Within hybrid DFT (HSE06), Ba₂LaBO₅ [I4/mcm] is found to have a calculated band gap of 4.45 eV. ZnB3N3Te [P-3] was studied in G0W0 with spin-orbit coupling, where its calculated band gap equals 1.95 eV. Within DFT (r2SCAN), ZrCo4B4 [P42/n] is found to have a calculated band gap of 0.00 eV. Within DD-r2SCANH with spin-orbit coupling, Pb2Y2O7 [Fd-3m] is found to have a calculated band gap of 2.88 eV. Within hybrid DFT (HSE06), Na₇O₃(OH) [P4/nmm] is found to have a calculated band gap of 3.53 eV. Within hybrid DFT (HSE06), LiZn₂Be₂AlS₆ [Pna2₁] is found to have a calculated band gap of 4.69 eV. Within hybrid DFT (HSE06), AgAuInGaO₄ [P2/c] is found to have a calculated band gap of 1.37 eV. Cu₈Mo₃O₁₆(SO₄) [Pm] was studied in hybrid DFT (HSE06), where its calculated band gap equals 3.22 eV. MoHg₇P₁₂N [P6₃] was studied in hybrid DFT (HSE06), where its calculated band gap equals 0.25 eV. Within hybrid DFT (HSE06), CaAu2HfO4 [C2/c] is found to have a calculated band gap of 3.34 eV. Within HSE06+D3, YBiO₄ [C2/c] is found to have a calculated band gap of 2.55 eV. Within hybrid DFT (HSE06), Ba5Sr3Ca8Si8 [Pm] is found to have a calculated band gap of 0.68 eV. Within DFT (r2SCAN), Ba3IrO6 [P21/c] is found to have a calculated band gap of 0.84 eV. NaTaTeO₆ [P312] was studied in hybrid DFT (HSE06), where its calculated band gap equals 4.13 eV. MgZn₂Cl₆ [I2₁2₁2₁] was studied in hybrid DFT (HSE06), where its calculated band gap equals 5.87 eV. Within HSEsol, RbCd₁₇Zn₁₇InSe₃₆ [P1] is found to have a calculated band gap of 1.60 eV. Within hybrid DFT (HSE06), Cs2MgS3 [Pbcm] is found to have a calculated band gap of 3.15 eV. Within DD-RSH-CAM with spin-orbit coupling, ZnSc₂Se₄ [Fd3̄m] is found to have a calculated band gap of 1.16 eV. In the lab, it shows a band gap of 1.35 eV (powder, diffuse reflectance). Cr₂B₉P₁₃ [R3m] was studied in hybrid DFT (HSE06), where its calculated band gap equals 0.83 eV. Mg₂PdGeO₆ [R3] was studied in hybrid DFT (HSE06), where its calculated band gap equals 3.84 eV. Within HSEsol, Mg3Cd4Zn8SnSe16 [Pm] is found to have a calculated band gap of 1.03 eV. Within hybrid DFT (HSE06), LiBaAlAs₂ [Fddd] is found to have a calculated band gap of 1.18 eV. Within hybrid DFT (HSE06), GeSi [R3̄m] is found to have a calculated band gap of 0.94 eV. Measurements on Si0.5Ge0.5 (alloy, amorphous) find an optical gap of 1.43 eV (film, hydrogenated a-Si,Ge:H, about 50 at.% Ge, magnetron sputtered, Tauc plot). LuMn23Co24 [I4/mmm] was studied in DFT (r2SCAN), where its calculated band gap equals 0.00 eV. Within DFT (r2SCAN), BaPdS2 [Cmcm] is found to have a calculated band gap of 0.43 eV. Within hybrid DFT (HSE06), Ca₂HfTiO₆ [R3] is found to have a calculated band gap of 5.62 eV. Within r2SCAN+rVV10, YSc2Ge6SbTe12 [C2/m] is found to have a calculated band gap of 0.87 eV. Mg3Al2Si3N8 [P21] was studied in hybrid DFT (HSE06), where its calculated band gap equals 4.78 eV. Within hybrid DFT (HSE06), Li₂MgZrO₄ [Imm2] is found to have a calculated band gap of 4.78 eV. Within DFT (r2SCAN), Ag₂HgGeSe₂S₂ [P1] is found to have a calculated band gap of 0.70 eV. Within hybrid DFT (HSE06), GdAl₃₁O₄₈ [P1] is found to have a calculated band gap of 7.09 eV. Within hybrid DFT (HSE06), NaAlSi₂C₃ [P4₂/mmc] is found to have a calculated band gap of 1.48 eV.